With PBE, we obtain for a neutral N vacancy (site 2 of 4) in ScAl5N6 [R3] (24-atom cell) a theoretical largest gap near EF of 1.365 eV and a theoretical energy gap between occupied and unoccupied states of 0.080 eV.
With PBEsol, we obtain for cubic Zr4Co7Si6 [Im-3m] an average DOS within approximately ±0.4 eV of the Fermi level of 0.386 states/eV per atom, an isotropic shear modulus μ (Hill approximation) of 124.8 GPa, a Hill-averaged Young's modulus of 308.7 GPa, an elastic modulus C11 of 324.2 GPa, an elastic modulus C12 of 131.3 GPa and an elastic modulus C44 of 148.3 GPa.
Calculations on a (10-10)-oriented wurtzite SiC surface (H-terminated 8.0 Å slab) with r²SCAN yield a surface formation energy with respect to the bulk and H2 molecules of 0.008 J/m^2.
Calculations on Ta substituting for W (site 1 of 3) in W3MoO12 [P4] (1 in 6) with PBEsol yield a cell parameter a of 5.329 Å, a cell parameter along the c axis of 7.905 Å, an average of the 5 shortest interatomic distances from the doping site of 1.923 Å and a volumetric strain based on volume per atom of 3.872 %.
Calculations on a (001)-oriented tetragonal rutile VO2 surface (5.6 Å slab) with revPBE (remark: doubtful: it includes the strain energy of another functional's geometry) yield a γ_surf of 0.84 J/m^2.
Calculations on a (11-20)-oriented CuPt-type In0.5Ga0.5P surface (6.1 Å slab) with PBEsol yield a CBM depth below vacuum of 4.72 eV.
Calculations on a sheet of alpha-PtO2 [P-3m1] (1 layer) with PBEsol yield a CBM depth below vacuum of 5.26 eV.
Calculations on a substitutional oxygen impurity at the nitrogen site (next to 4 Ga) in trigonal Ga2AlN2As [P3m1] (1 of 8 replaced) with PBE+D3(BJ) yield an average DOS within approximately ±0.4 eV of the Fermi level of 0.180 states/eV per atom.
With r²SCAN+SOC, we obtain for a substitutional barium impurity at the potassium site in tetragonal KCuH3 [I4/mcm] (1 of 8 replaced) (remark: doubtful) a substitution energy E_sub of -1.65 eV.
Measurements on Zr0.5Ti0.5O2 (alloy, Pbcn) find a band gap of 3.65 eV (diffuse reflectance at room temperature). With HSE06, we obtain for orthorhombic ordered Zr0.5Ti0.5O2 [Pmma] a theoretical energy gap of 3.50 eV.
In the lab, Al0.2In0.8P (P63mc) shows a band gap of 1.8 eV (nanostructure, 300 K, broad cathodoluminescence peak assigned to the shell). With HSE06, we obtain for As substituting for P (site 1 of 5) in In4AlP5 [Cm] (1 in 15) a theoretical largest gap near EF of 1.503 eV and a theoretical energy gap between occupied and unoccupied states of 1.503 eV.
Measurements on ZnS (phase not stated) find an ionisation energy of 7.5 eV. With HSE06@PBE, we obtain for a (10-10)-oriented 6H-ZnS surface (4.4 Å slab) a valence band maximum below the vacuum level of 5.67 eV.
With PBEsol, we obtain for neutral interstitial oxygen in monoclinic CSi3 [Pm] (24-atom supercell) an average DOS within approximately ±0.4 eV of the Fermi level of 0.167 states/eV per atom.
Calculations on Au substituting for Ag (3-fold site) in Ag5Pb2O6 [P-31m] (1 in 10) with PET-OMAD-S (machine-learned potential) yield a substitution energy E_sub of 0.89 eV.
With PBEsol, we obtain for trigonal MgZn3S2Se2 [P3m1] a mean atomic volume of 21.6 Å³/atom.
With PBEsol, we obtain for a (110)-oriented zircon-type YAsO4 surface [I4_1/amd] (7.5 Å slab) a CBM depth below vacuum of 4.13 eV.
Calculations on a (11-20)-oriented rhombohedral ordered Hf0.5Ti0.5H2 surface [R-3m] (8.2 Å slab) with PBE yield a γ_surf of 1.60 J/m^2.
Calculations on a substitutional antimony impurity at the lead site in cubic SrPbNb2O6 [Fm-3m] (1 of 4 replaced) with r²SCAN (remark: doubtful: the cell's symmetry or starting geometry may have kept it from a lower structure) yield a cell parameter a of 8.095 Å, an average of the 12 shortest interatomic distances from the doping site of 2.970 Å and a volumetric strain based on volume per atom of -0.012 %.
Calculations on the (11-20) surface of CoAgSi4 [R-3m] (3.8 Å film) with PBE yield an average DOS within approximately ±0.2 eV of the Fermi level of 0.599 states/eV per atom.
With PBE, we obtain for InCu3O2 [R-3m] (remark: doubtful) an E_form of -0.46 eV per atom.
Calculations on a (010)-oriented orthorhombic TaWO4 surface [Cmmm] (14.2 Å slab) with PBE yield an average DOS within approximately ±0.2 eV of the Fermi level of 0.444 states/eV per atom.
Calculations on a substitutional gallium impurity at the tin site in monoclinic Pb2SnSe2Te [C2/m] (1 of 5 replaced) with PET-MAD-S 1.6 (machine-learned potential) yield a substitution energy E_sub of 0.15 eV.
With PBEsol, we obtain for a (100)-oriented orthorhombic TiTaSi2 surface [Immm] (7.1 Å slab) (remark: doubtful: it includes the strain energy of another functional's geometry) a γ_surf of 2.30 J/m^2.
With PBE, we obtain for a (11-20)-oriented hexagonal AlCo surface [P-6m2] (5.4 Å slab) an average DOS within approximately ±0.2 eV of the Fermi level of 0.942 states/eV per atom, an electron spin polarization in an energy window around EF of -37.85 % and a highest spin magnetic moment among all atomic sites of 1.115 μB.
Calculations on the neutral silicon vacancy in orthorhombic MgSiN2 (32-atom host supercell, chemical potentials taken from the elemental phases) with SevenNet-0 (machine-learned potential) yield an E_form of 10.72 eV.
Calculations on a (110)-oriented tetragonal NaYAgIn surface [P4mm] (5.1 Å slab) with r²SCAN (remark: doubtful) yield an average DOS within approximately ±0.2 eV of the Fermi level of 0.370 states/eV per atom.
With r²SCAN+D3(BJ)-ATM+SOC, we obtain for a (11-20)-oriented trigonal AuCuSn2 surface [P312] (11.0 Å slab) an average DOS within approximately ±0.2 eV of the Fermi level of 0.397 states/eV per atom.
With LDA, we obtain for the neutral fluorine vacancy in fluorite-type SrF2 (24-atom supercell) a total spin moment ms of the cell of 1 μB and a highest spin magnetic moment among all atomic sites of 0.041 μB.
Experiment gives bulk TiN (rock-salt (B1), Fm-3m) a band gap of 0 eV (a metal, no gap). Calculations on a (001)-oriented TiN surface (12.7 Å slab) with r²SCAN yield a theoretical energy gap of 0.00 eV.
With LAK, we obtain for Zr substituting for Nb in TaNbCN [P3m1] (25% Zr) an average DOS within approximately ±0.4 eV of the Fermi level of 0.386 states/eV per atom.
With PBE, we obtain for a (100)-oriented orthorhombic Y2AlSi2 surface [Immm] (12.2 Å slab) a γ_surf of 1.40 J/m^2.
Calculations on a neutral Ti-on-W antisite in TiWN2 [Pmm2] (32-atom cell, from the pure elements) with PBEsol (remark: doubtful) yield an E_form of -1.79 eV.